LDA predicts that NiAl<sub>2</sub> in Fm-3m, No. 225 has a bulk modulus of 127 GPa. r2SCAN predicts that AlTi<sub>2</sub>NbN<sub>4</sub> in R3m, No. 160 (on the lattice of CrTi2NbN4) has a density of states within about 0.2 eV of the Fermi level of 0.308 states/eV per atom. SCAN0 gives BaTaIrO<sub>6</sub> in P312, No. 149 a net magnetic moment of 0.22 μB per atom. PBEsol gives Cd4PbTe5 in R-3m (at 1.5 GPa) a volume of 27.4 Å³ per atom. PBEsol+SOC predicts that MnPd<sub>2</sub> in Fmmm, No. 69 has a net magnetic moment of 0.00 μB per atom. EAM (force field) gives Ni<sub>3</sub>Co<sub>4</sub>Pt<sub>3</sub> in P3m1, No. 156 an elastic constant C44 of 56.15 GPa, a Poisson's ratio (Hill average) of 0.364, a longitudinal speed of sound in a polycrystal of 4.356 km/s, a transverse speed of sound in a polycrystal of 2.014 km/s and an elastic Debye temperature of 294.4 K. EAM (force field) gives Ni2CuAl in P4/mmm (remark: doubtful: it relaxed to a cell whose proportions differ from the given one's by over 8%) a volume of 12.5 Å³ per atom. r2SCAN gives Sr4Al6O12Te in I-43m a hole mass (harmonic mean over directions) of 4.185 m_e. In the lab, unstrained ScVO4 (I41/amd) shows a = 6.78, c = 6.12 Å (diffraction) and a density of 3600 kg/m³. HSE06 gives zircon-type scandium orthovanadate in I4<sub>1</sub>/amd, No. 141 (+2% biaxial strain in the (001) plane) a lattice constant a of 6.925 Å, a lattice constant c of 6.032 Å, a density of 3.672 g/cm³, a mean distance to the nearest neighbour of 1.781 Å, a shortest distance from V to its first shell of neighbours of 1.698 Å and a longest distance from V to its first shell of neighbours of 1.698 Å. PBEsol predicts that Ba<sub>2</sub>HfSe<sub>4</sub> in I4/mmm, No. 139 has a hole mass (harmonic mean over directions) of 0.700 m_e. PET-OMat-S (machine-learned potential) gives Pb<sub>4</sub>ZnSe<sub>3</sub>Te<sub>2</sub> in R-3m, No. 166 (remark: without LO-TO splitting) a highest zone-center phonon frequency of 147 cm⁻¹. Measurements on S (Fddd) at ambient pressure find a volume of 25.76 Å³/atom (298 K, diffraction). r2SCAN-L gives elemental sulfur (S) in Pm-3m, No. 221 (at 1.5 GPa) a volume of 16.9 Å³ per atom. SevenNet-0 (machine-learned potential) predicts that Zn<sub>2</sub>TaN<sub>3</sub> in C2/m, No. 12 has a bulk modulus of 191 GPa. RS-DDH gives C<sub>12</sub>H<sub>6</sub>Se<sub>6</sub> in C2/c, No. 15 (at 2 GPa) a computed smallest direct gap of 1.936 eV. r2SCAN gives Ti<sub>2</sub>CrAg in P4/mmm, No. 123 a density of states within about 0.2 eV of the Fermi level of 0.865 states/eV per atom and a mean Fermi velocity of 3.060 10⁵ m/s. GFN1-xTB (tight binding) gives Cu2MgCl4 in Aem2 (at 0.5 GPa) a mean electron effective mass of 0.76 electron masses. MACE-MPA-0 (machine-learned potential) predicts that Sc<sub>3</sub>Ge<sub>4</sub> in Cmcm, No. 63 has a shear modulus (Hill average) of 55.23 GPa, a Young's modulus (Hill average) of 135.0 GPa, a Poisson's ratio (Hill average) of 0.223, a longitudinal speed of sound in a polycrystal of 5.416 km/s, a transverse speed of sound in a polycrystal of 3.236 km/s and an elastic Debye temperature of 398.6 K. MACE-MPA-0 (machine-learned potential) gives Zr<sub>3</sub>Co<sub>4</sub>Ge<sub>2</sub>Si<sub>2</sub> in Immm, No. 71 a lowest optical phonon at the zone centre (negative if imaginary) of 100.3 cm⁻¹. PBEsol gives Pb<sub>2</sub>GeSe<sub>4</sub> in P2<sub>1</sub>/m, No. 11 (remark: doubtful) a hole mass (harmonic mean over directions) of 0.440 m_e. PBEsol gives VFe<sub>5</sub>S<sub>8</sub> in Pm, No. 6 (-2.4% biaxial strain in the (001) plane, other dimensions held) a computed band gap of 0.00 eV. r2SCAN gives MnCoZn<sub>6</sub> in Fm-3m, No. 225 a net magnetic moment of 0.54 μB per atom. vdW-DF-cx predicts that Sr<sub>2</sub>RuS<sub>4</sub> in I4/mmm, No. 139 (at 1 GPa) has a volume of 22.0 Å³ per atom. PBEsol predicts that CaCdMo<sub>2</sub>O<sub>8</sub> in I-4, No. 82 has a mean electron effective mass of 1.11 electron masses. SOGGA gives Cd8Te3Se5 in Cm (remark: doubtful: it includes the strain energy of another functional's geometry) a formation energy of -0.33 eV per atom. r2SCAN gives Sr<sub>2</sub>OPo in P4/nmm, No. 129 a volume of 28.3 Å³ per atom. HSE06 gives LaAgBiF in P4/nmm, No. 129 a formation energy of -1.82 eV per atom. BLYP gives PdPtB in P2/m (+2.25% biaxial strain in the (001) plane) a density of states within about 0.2 eV of the Fermi level of 0.292 states/eV per atom. PBEsol gives ordered Zr<sub>1.5</sub>Ti<sub>0.5</sub>CSn in P3m1, No. 156 (remark: without LO-TO splitting) a highest zone-center phonon frequency of 583 cm⁻¹. PBEsol predicts that Sc4IrCu3 in I4/mmm (I4/mmm order with 42% unlike pairs) has a computed band gap of 0.00 eV. r2SCAN gives ordered Mg<sub>0.2</sub>Cd<sub>0.4</sub>Hg<sub>0.4</sub>Te in Imm2, No. 44 a formation energy of -0.51 eV per atom. LDA predicts that Nb2Ru in I4/mcm has a volume of 16.4 Å³ per atom. MACE-MPA-0 (machine-learned potential) gives FeCo<sub>2</sub>Al in P4/mmm, No. 123 a lowest optical phonon at the zone centre (negative if imaginary) of 154.7 cm⁻¹.